Computed values

At the r2SCAN level, PdCoO$_{2}$ delafossite (-1.2% (0001) biaxial strain) (remark: without LO-TO splitting) shows a maximum zone-center phonon frequency (no LO-TO splitting) of 719 cm⁻¹. Experimentally, unstrained PdCoO2 (delafossite, R-3m) has a highest zone-centre phonon of 730 cm⁻¹ (single crystal).